DFT results

[r²SCAN+rVV10] Tl3AsS3 (R3m): mean atomic volume = 26.4 Å^3/atom [expt.: volume 26.41 Å³/atom (diffraction)]